{"compound": "GeSiO4", "space_group": "Cmmm", "system": "at 6 GPa", "method": "GW (G₀W₀@PBE)", "theoretical smallest direct gap [eV]": 6.054}
{"compound": "CoIrAl₂", "space_group": "No. 225", "system": "on the lattice of LiIrAl2", "method": "DFT-r2SCAN", "magnetic moment [μB/atom]": 0.17}
{"compound": "hexagonal La₂O₂S", "method": "DFT-PBEsol", "theoretical band gap [eV]": 2.97}
{"compound": "Ti₃Co₃Ge₂Si", "space_group": "No. 174", "system": "-1.5% biaxial strain in the (10-10) plane", "method": "DFT-PBE", "lattice constant c [Å]": 3.708, "density [g/cm³]": 6.837, "mean distance to the nearest neighbour [Å]": 2.410, "shortest distance from Ge to its first shell of neighbours [Å]": 2.371, "longest distance from Ge to its first shell of neighbours [Å]": 2.659, "strain normal to the (10-10) plane [%]": 1.391}
{"compound": "wurtzite CdTe", "space_group": "P63mc", "system": "+1% uniaxial strain along [1-100]", "method": "DFT-PBEsol", "remark": "without LO-TO splitting", "highest zone-center phonon [cm-1]": 145, "measured": "unstrained CdTe (F-43m): highest zone-centre phonon 141 cm⁻¹ (Raman scattering)"}
{"compound": "MgCdZn2O4", "space_group": "Amm2", "system": "+0.8% uniaxial strain along [010]", "method": "DFT-r2SCAN", "hole mass (harmonic mean over directions) [m_e]": 0.671}
{"compound": "Se", "space_group": "No. 152", "system": "-2.4% biaxial strain in the (0001) plane, other dimensions held", "method": "PBE+D3(BJ)", "mean distance to the nearest neighbour [Å]": 2.453, "shortest distance from Se to its first shell of neighbours [Å]": 2.453, "longest distance from Se to its first shell of neighbours [Å]": 2.453}
{"compound": "Ru₃Sb", "space_group": "No. 221", "method": "SevenNet-l3i5 (machine-learned potential)", "lowest optical phonon at the zone centre (negative if imaginary) [cm⁻¹]": 63.17}
{"compound": "NbMoTe₄", "system": "free-standing 2D crystal", "method": "DFT (LDA)", "density of states within about 0.2 eV of the Fermi level [states/eV per atom]": 0.758}
{"compound": "ordered Cd₀.₅Hg₀.₅S", "space_group": "No. 156", "method": "DFT (LDA)", "theoretical band gap [eV]": 0.20}
{"compound": "ordered W₀.₅Mo₀.₅S₂", "space_group": "No. 187", "system": "-1.5% biaxial strain in the (0001) plane", "method": "HSE06@PBE", "theoretical smallest direct gap [eV]": 2.448, "measured": "unstrained W0.5Mo0.5S2 (alloy, P63/mmc): smallest direct gap 1.85 eV (photoluminescence)"}
{"compound": "Ni₃TeO₆", "space_group": "No. 146", "method": "DFT-PBEsol", "lattice constant a [Å]": 5.064, "lattice constant c [Å]": 13.73, "density [g/cm³]": 6.529, "mean distance to the nearest neighbour [Å]": 1.982, "measured": "a = 5.106, c = 13.762 Å (295 K, X-ray powder diffraction)"}
{"compound": "LiZnP", "space_group": "No. 216", "method": "WC", "remark": "doubtful: the result may have an error that comes from the set-up or the analysis", "electron effective mass [m_e]": 0.31}
{"compound": "TiWN2", "space_group": "P-6m2", "system": "-1% biaxial strain in the (0001) plane", "method": "DFT-r2SCAN", "mean Fermi velocity [10⁵ m/s]": 2.349}
{"compound": "Nb₂VRu₃Si₃", "space_group": "No. 38", "method": "SevenNet-0 (machine-learned potential)", "bulk modulus [GPa]": 214}
{"compound": "TiO", "space_group": "No. 225", "method": "GFN1-xTB (tight binding)", "density of states within about 0.2 eV of the Fermi level [states/eV per atom]": 3.461, "mean Fermi velocity [10⁵ m/s]": 1.252, "energy relative to the C2/m structure [meV/atom]": 344.5}
{"compound": "Pt4Si3Ge", "space_group": "Pm", "system": "+1.5% biaxial strain in the (001) plane", "method": "DFT-PBE", "volume [Å³/atom]": 16.0}
{"compound": "Ba2Hf2O5S", "space_group": "Pmmm", "method": "DFT-PBE", "lattice constant a [Å]": 4.170, "lattice constant b [Å]": 4.778, "lattice constant c [Å]": 8.388, "density [g/cm³]": 7.389, "mean distance to the nearest neighbour [Å]": 2.289, "shortest distance from O to its first shell of neighbours [Å]": 2.062}
{"compound": "BaSrOSe", "space_group": "No. 123", "system": "at 6 GPa", "method": "GW (G₀W₀@PBE)", "theoretical band gap [eV]": 2.50}
{"compound": "AlCl₃", "space_group": "No. 12", "system": "-1% uniaxial strain along [010]", "method": "GW (G₀W₀@PBE)", "theoretical smallest direct gap [eV]": 7.951}
{"compound": "GaP", "space_group": "No. 166", "system": "+3.6% biaxial strain in the (0001) plane", "method": "DFT-PBEsol", "energy relative to the unstrained cell [meV/atom]": 27.48, "mean in-plane stress, positive in tension [GPa]": 5.746}
{"compound": "GeBiSb₃Te₇", "space_group": "No. 156", "method": "DFT-r2SCAN", "remark": "doubtful: the gap is so narrow that the bands may be inverted", "hole mass (harmonic mean over directions) [m_e]": 0.038}
{"compound": "TiMo2NiSi4", "space_group": "Pm", "method": "DFT-PBE", "volume [Å³/atom]": 13.8}
{"compound": "WMo₂", "space_group": "No. 164", "method": "DFT-r2SCAN", "volume [Å³/atom]": 15.8}
{"compound": "GeSiN₂O", "space_group": "No. 4", "method": "DFT-PBEsol", "lattice constant a [Å]": 5.373, "lattice constant b [Å]": 4.988, "lattice constant c [Å]": 5.389, "density [g/cm³]": 3.725, "mean distance to the nearest neighbour [Å]": 1.699, "β of the conventional cell [°]": 116.7}
{"compound": "beta-quartz GeO₂", "space_group": "No. 180", "method": "DFT-PBE", "remark": "doubtful", "hole mass (harmonic mean over directions) [m_e]": 3.640}
{"compound": "SnS₂", "space_group": "No. 205", "method": "r²SCAN+D3(BJ)", "remark": "doubtful: it includes the strain energy of another functional's geometry", "formation energy [eV/atom]": -0.36, "measured": "SnS2 (hexagonal, P-3m1): formation enthalpy -0.5307 eV/atom (298.15 K)"}
{"compound": "NiFe", "space_group": "No. 12", "method": "DFT-PBE", "lattice constant a [Å]": 8.332, "lattice constant b [Å]": 2.518, "lattice constant c [Å]": 4.393, "density [g/cm³]": 8.383, "mean distance to the nearest neighbour [Å]": 2.460, "β of the conventional cell [°]": 100.1, "measured": "NiFe (tetrataenite, P4/mmm): density 8.28 g/cm³"}
{"compound": "ZnGeN₂", "space_group": "No. 160", "method": "PW91", "formation energy [eV/atom]": -0.21}
{"compound": "PbZnTiS₄", "space_group": "No. 160", "method": "PBE+D3(BJ)", "magnetic moment [μB/atom]": 0.02}
{"compound": "W₂NbMoGe₂Si₆", "space_group": "No. 6", "system": "+2% biaxial strain in the (001) plane", "method": "DFT-PBEsol", "longest distance from W to its first shell of neighbours [Å]": 2.718, "strain normal to the (001) plane [%]": -0.758}
{"compound": "Cs₂MnS₂", "space_group": "No. 72", "system": "+1.5% uniaxial strain along [001], other dimensions held", "method": "WC", "largest spin moment on one atom [μB]": 4.295}